DFT results

Task: estimate the WC result for a thin film exposing the (110) face of TiFe (about 12 Å thick, with Zn for the outermost Fe).
Answer: mean density of states in a window of roughly ±0.2 eV centred on EF 0.765 states/eV per atom

Q: What does DFT (PBE) give for the (10-10) surface of Nb2CN (space group R-3m) (5.4 Å film)?
A: The mean density of states in a window of roughly ±0.2 eV centred on EF is 0.462 states/eV per atom.

Q: What does WC give for a (010)-oriented TiMo surface (space group Cmmm) (6.9 Å film)?
A: The mean density of states in a window of roughly ±0.2 eV centred on EF is 1.231 states/eV per atom.

Task: estimate the DFT (PBEsol) result for SnPtSe4 (space group C2/m).
Answer: mean density of states in a window of roughly ±0.2 eV centred on EF 0.142 states/eV per atom

Q: What does PW91 give for a (010)-oriented Au3Ag surface (space group C2/m) (4.3 Å film) (remark: doubtful)?
A: The mean density of states in a window of roughly ±0.2 eV centred on EF is 0.418 states/eV per atom.

Task: estimate the r2SCAN meta-GGA result for a (11-20)-oriented hcp rhenium surface (9.6 Å film).
Answer: mean density of states in a window of roughly ±0.2 eV centred on EF 0.695 states/eV per atom

Q: What does DFT-LDA give for a (110)-oriented WMo surface (space group Cmme) (5.1 Å film)?
A: The mean density of states in a window of roughly ±0.2 eV centred on EF is 0.998 states/eV per atom.

Task: estimate the r2SCAN meta-GGA result for a (010)-oriented TiIrSi2 surface (space group P2_1/m) (6.0 Å film).
Answer: mean density of states in a window of roughly ±0.2 eV centred on EF 0.623 states/eV per atom

Q: What does revPBE give for Ca2Au2Pb (space group P4/mbm) (remark: doubtful)?
A: The mean density of states in a window of roughly ±0.2 eV centred on EF is 0.394 states/eV per atom.

Task: estimate the rev-vdW-DF2 result for a 2D sheet of Mn2P2As3Cl3 (space group P31m) (2 layers).
Answer: mean density of states in a window of roughly ±0.2 eV centred on EF 0.249 states/eV per atom, near-EF spin polarization 4.26 % and largest local magnetic moment (spin contribution) 3.958 μB

Q: What does DFT (PBEsol) give for a (11-20)-oriented RuPt surface (space group P-6m2) (6.8 Å film)?
A: The mean density of states in a window of roughly ±0.2 eV centred on EF is 1.494 states/eV per atom.

Q: What does DFT (PBEsol) give for a (010)-oriented PdNiSi2 surface (space group Pmc2_1) (11.7 Å film)?
A: The mean density of states in a window of roughly ±0.2 eV centred on EF is 0.478 states/eV per atom.

Q: What does PBE+D3 give for BiSb3 (space group R3m) (remark: doubtful)?
A: The mean density of states in a window of roughly ±0.2 eV centred on EF is 0.064 states/eV per atom.

Q: What does revPBE give for a (110) film of NiAl (about 12 Å thick, with Sn for the outermost Al)?
A: The mean density of states in a window of roughly ±0.2 eV centred on EF is 0.501 states/eV per atom.

Task: estimate the DFT (PBEsol) result for a (110)-oriented ZrTiGe2Si2 surface (space group F222) (4.3 Å film).
Answer: mean density of states in a window of roughly ±0.2 eV centred on EF 0.524 states/eV per atom

Task: estimate the DFT (PBEsol) result for a (100)-oriented Pt2Mo-type VNi2 surface (space group Immm) (3.7 Å film).
Answer: mean density of states in a window of roughly ±0.2 eV centred on EF 1.533 states/eV per atom

Task: estimate the r2SCAN meta-GGA result for Ge6SiC (space group P3m1).
Answer: mean density of states in a window of roughly ±0.2 eV centred on EF 0.064 states/eV per atom

Q: What does r2SCAN meta-GGA give for WZrSi2 (space group Pmc2_1)?
A: The mean density of states in a window of roughly ±0.2 eV centred on EF is 0.545 states/eV per atom.

Task: estimate the r2SCAN meta-GGA result for a 2D sheet of 1T-tantalum(IV) selenide (2 layers).
Answer: mean density of states in a window of roughly ±0.2 eV centred on EF 0.507 states/eV per atom

Task: estimate the DFT (PBEsol) result for a (010)-oriented NbW2Mo2 surface (space group Fmm2) (4.5 Å film).
Answer: mean density of states in a window of roughly ±0.2 eV centred on EF 0.949 states/eV per atom

Q: What does revPBE give for a (001)-oriented rock-salt titanium(III) nitride surface (space group Fm-3m) (8.5 Å film)?
A: The mean density of states in a window of roughly ±0.2 eV centred on EF is 0.530 states/eV per atom.

Task: estimate the LDA (VWN) result for alpha-wolfram.
Answer: mean density of states in a window of roughly ±0.2 eV centred on EF 0.473 states/eV per atom and average Fermi velocity 8.061 10⁵ m/s

Task: estimate the DFT-LDA result for L10 CoPt (space group P4/mmm).
Answer: mean density of states in a window of roughly ±0.2 eV centred on EF 1.197 states/eV per atom, average Fermi velocity 3.698 10⁵ m/s, near-EF spin polarization -65.06 % and largest local magnetic moment (spin contribution) 1.927 μB
Experiment gives it an ordered moment of 1.7 μB (for Co, on a powder).

Q: What does DFT (PBE) give for a (100)-oriented lutetium nickel borocarbide surface (space group I4/mmm) (3.4 Å film)?
A: The mean density of states in a window of roughly ±0.2 eV centred on EF is 0.513 states/eV per atom.

Task: estimate the DFT (PBEsol) result for the (010) surface of FeNiB2 (space group Pmn21) (5.1 Å film) (remark: doubtful).
Answer: mean density of states in a window of roughly ±0.2 eV centred on EF 0.799 states/eV per atom

Q: What does DFT (PBEsol) give for the (11-20) surface of AlNb2 (space group P63/mmc) (9.3 Å film)?
A: The mean density of states in a window of roughly ±0.2 eV centred on EF is 1.012 states/eV per atom.

Q: What does r2SCAN meta-GGA give for a (110)-oriented MoCoSi surface (space group F-43m) (5.9 Å film)?
A: The mean density of states in a window of roughly ±0.2 eV centred on EF is 0.532 states/eV per atom and the largest local magnetic moment (spin contribution) is 0.001 μB.

Task: estimate the DFT (PBEsol) result for the (001) surface of ZrAs2 (space group Pnma) (13.5 Å film) (remark: doubtful).
Answer: mean density of states in a window of roughly ±0.2 eV centred on EF 0.109 states/eV per atom

Task: estimate the DFT-LDA result for a (110)-oriented ZrTaC2 surface (space group P4/mmm) (6.9 Å film).
Answer: mean density of states in a window of roughly ±0.2 eV centred on EF 0.288 states/eV per atom

Q: What does DFT (PBEsol) give for a (100)-oriented WMoGe2Si2 surface (space group C2/m) (12.0 Å film)?
A: The mean density of states in a window of roughly ±0.2 eV centred on EF is 0.567 states/eV per atom.

Q: What does DFT (PBE) give for WPtNi (space group Imm2)?
A: The mean density of states in a window of roughly ±0.2 eV centred on EF is 0.582 states/eV per atom and the average Fermi velocity is 4.584 10⁵ m/s.

Task: estimate the r2SCAN meta-GGA result for a (11-20)-oriented AuCuSn2 surface (space group P312) (11.0 Å film).
Answer: mean density of states in a window of roughly ±0.2 eV centred on EF 0.395 states/eV per atom